Simulation summary

* hafnium(IV) sulfide in P63/mmc, #194: HSE06+D3 calculated minimum direct band gap 1.863 eV, relative total energy (Fd-3m phase taken as zero) 225.1 meV per atom
* CsAgCdSe2 in I-4m2, #119: mTASK calculated minimum direct band gap 2.293 eV
* In4PAsSb2 in Aem2, at 0.5 GPa: r²SCANh calculated minimum direct band gap 0.544 eV
* montroydite (mercury oxide) in Pnma, #62, uniaxial [100] strain of -1.5%: HSE06@PBE calculated minimum direct band gap 2.691 eV
* BaGe2As2 in P42mc, #105, applied [001]–[100] shear of +4.5%: B1WC calculated minimum direct band gap 1.074 eV
* Be3HgSe4 in P-43m, #215: HSE06 calculated minimum direct band gap 2.646 eV, directionally averaged hole effective mass (harmonic mean) 0.373 mₑ, Hill-averaged shear modulus G_H 36.63 GPa, Young's modulus (Voigt–Reuss–Hill average) 93.91 GPa, C11 108.8 GPa, C12 53.25 GPa
* COTe in R3m, #160: TASK calculated minimum direct band gap 4.145 eV
* 2H-molybdenum(IV) telluride, -0.75% isotropic strain within the (11-20) plane: HSE06 calculated minimum direct band gap 1.411 eV, directionally averaged hole effective mass (harmonic mean) 1.181 mₑ [expt.: unstrained MoTe2 (P63/mmc): smallest direct gap 1.03 eV (room-temperature photoluminescence)]
* C6H12S2 in P-1, #2: GW (G0W0 from HSE06) calculated minimum direct band gap 5.419 eV
* Sr5N2Se2 in C2/m, at 8 GPa: N12-SX calculated minimum direct band gap 2.146 eV
* K2PdF3Cl in Amm2, #38: DD-r²SCANH calculated minimum direct band gap 5.722 eV
* C8H20Cu2I2N4S4 in P-1, #2, at 1 gigapascals: HSE06+D3(BJ) (remark: doubtful: the cell may not be fully relaxed) calculated minimum direct band gap 3.239 eV, directionally averaged hole effective mass (harmonic mean) 3.402 mₑ
* InAsS in C2/m, on the lattice of InSbS: rev-vdW-DF2 calculated minimum direct band gap 0.866 eV
* SrAu2GeS2Se2 in P21212: M06-2X calculated minimum direct band gap 4.182 eV
* CsCl-type baria: WC calculated minimum direct band gap 1.799 eV [expt.: BaO (NaCl type, Fm-3m): smallest direct gap 3.98 eV (single crystal, 2 K, direct gap at X point)]
* Hf2Fe2Ir2AlGa in P-4m2: mTASK calculated minimum direct band gap 0.517 eV
* Sc5GaN6 in C2/m, +1% biaxial strain in the (001) plane: HSE06 calculated minimum direct band gap 2.425 eV, directionally averaged hole effective mass (harmonic mean) 0.421 mₑ, strain energy E_s 3.414 meV per atom, mean in-plane normal stress in the tension-positive convention 4.993 GPa
* C2H4S2 in Pna21, #33: B3LYP calculated minimum direct band gap 3.669 eV
* Li2CdGeSe3Te in Cm, #8: GW (G0W0 from r²SCAN) calculated minimum direct band gap 2.411 eV
* Cd8SeTe7 in Pmm2, #25: r2SCAN calculated minimum direct band gap 1.034 eV
* C14H22Cl2Cu2N4O2 in P-1, at 4 GPa: DD-RSH-CAM calculated minimum direct band gap 2.396 eV
* Sr2UCdO6 in Fm-3m, #225: M06-HF calculated minimum direct band gap 12.01 eV
* Mo3S4Se2 in Cm, -1.5% biaxial strain in the (001) plane: HSE06+D3 calculated minimum direct band gap 1.900 eV, strain energy E_s 3.786 meV per atom, mean in-plane normal stress in the tension-positive convention -2.114 GPa
* RbNiO6I in P312, #149: LDA (VWN) calculated minimum direct band gap 1.238 eV